DFT results

magnesium telluride (Fm-3m, no. 225) by DFT-PBE → V/N 26.6 Å³/atom [measured: MgTe (P63mc): volume 32.42 Å³/atom (diffraction)]
indium(II) telluride, 2D slab, two monolayers stacked with a 180° twist, tellurium above indium by DFT (LDA) → interlayer binding energy of the bilayer 0.168 J/m^2
ordered Cd₀.₅Zn₀.₅Se (P-4m2, no. 115) by DFT (r2SCAN) → electron band mass 0.10 m₀
FeNi₆Pt (Fm-3m, no. 225), superlattice with a 1 + 1 repeat by DFT-PBE → heat of formation -0.07 eV/atom
CN₃Zr₄ (C2/m, no. 12) by DFT (r2SCAN) → calculated band gap 0.00 eV
AgAl₂Cu₂Ni (P4mm, no. 99), superlattice with a 1 + 1 repeat by DFT (LDA) → electronic density of states near the Fermi level (within about 0.4 eV) 0.319 states/eV per atom
GeNbSi₃W (Cm, no. 8) by PET-MAD-S 1.6 (machine-learned potential) → V/N 14.3 Å³/atom
Ga2SeS, sheet by DFT (LDA) → calculated band gap 2.05 eV
ordered Sc₀.₅Al₀.₅N (P3m1, no. 156) by DFT-PBEsol → cell parameter a 3.327 Å, lattice parameter c 5.118 Å, calculated density 3.383 g cm⁻³, average nearest-neighbor distance ⟨d_NN⟩ 1.940 Å, mean Al–neighbor distance (4 nearest neighbors) 1.955 Å
2H-tungsten(IV) selenide by DFT (LDA) → electron band mass 0.43 m₀
CHf₂N (C2/m, no. 12) by DFT-PBE → V/N 12.2 Å³/atom
ZrCl, sheet, two layers, parallel, Cl over Cl by PBE+D3(BJ) → cell parameter a 3.395 Å, average nearest-neighbor distance ⟨d_NN⟩ 2.623 Å, distance between the outermost atomic planes 15.18 Å, centre-to-centre interlayer spacing 9.313 Å
Ge₂S₅Sb₂, 2D slab, bilayer, 180° twist, S above subsurface S by PBE0@PBE → calculated band gap 1.34 eV
ordered Ba₀.₅Sr₀.₅Cl₂ (Pmmn, no. 59), superlattice with a 2 + 2 repeat by DFT-PBE → electron band mass 0.40 m₀
O₆PbRuSnZr (R3m, no. 160), superlattice with a 1 + 1 repeat by DFT-PBE → V/N 13.8 Å³/atom
ordered ZnSe₀.₅S₀.₅ (Cm, no. 8) by DFT (r2SCAN) → V/N 21.1 Å³/atom
Li₂Rb₂SSe (P2₁/m, no. 11), superlattice with a 2 + 2 repeat by PET-OMat-S (machine-learned potential) → heat of formation -1.19 eV/atom
2H-gallium(III) arsenide by PBE+D3 → directional harmonic mean hole mass ⟨1/m_h*⟩⁻¹ 0.100 m₀ [measured: GaAs (F-43m): hole mass 0.5 m_e (298 K)]
CaMgAsBr (Pmm2) by DFT-PBE → calculated band gap 1.08 eV
carbon, 2D slab, bilayer, parallel stacking, C above a hollow site by rev-vdW-DF2 → cell parameter a 2.468 Å, average nearest-neighbor distance ⟨d_NN⟩ 1.425 Å, distance between the outermost atomic planes 3.364 Å, centre-to-centre interlayer spacing 3.364 Å
CoFe₄ (I4/m, no. 87) by MEAM (force field) → V/N 11.7 Å³/atom
CrFeCN (P3m1), 2 + 2 superlattice by DFT-PBE (remark: doubtful) → largest atomic spin magnetic moment 2.081 Bohr magnetons
Sb₂Se₂SnTe₂, 2D slab by DFT (LDA) → calculated minimum direct band gap 0.475 eV
manganese disulphide, 2D slab, bilayer, 0° twist, S atop S by DFT (r2SCAN) → magnetic moment 1.00 μ_B/atom
MnFe3Ni3Co (Amm2), 1 + 1 superlattice by MEAM (force field) → V/N 11.6 Å³/atom
Sb₂SeTe₂, 2D slab, two monolayers stacked with a 180° twist, selenium above tellurium by SevenNet-l3i5+D3(BJ) (machine-learned potential) → interlayer binding energy of the bilayer 0.210 J/m^2
MoSSe, 2D slab by hybrid DFT (HSE06) (remark: doubtful) → VBM depth below vacuum 5.70 eV
GePt₂SiTi₂ (P-4m2, no. 115) by DFT (LDA) → directional harmonic mean hole mass ⟨1/m_h*⟩⁻¹ 0.708 m₀
CaSiSr (Pnma, no. 62) by PET-OMat-S+D3(BJ) (machine-learned potential) → V/N 28.9 Å³/atom [measured: volume 30.63 Å³/atom (diffraction)]
CdMg₃S₂Se₂ (Pm, no. 6), superlattice with a 2 + 2 repeat by HSE06@PBE → calculated band gap 2.92 eV
Al₄CuNiRhRu (Pm, no. 6), superlattice with a 2 + 2 repeat by DFT-PBEsol → electronic density of states near the Fermi level (within about 0.4 eV) 0.349 states/eV per atom
CoGeLa₂MnSi (Pmm2, no. 25), superlattice with a 1 + 1 repeat by SevenNet-l3i5 (machine-learned potential) → heat of formation -0.58 eV/atom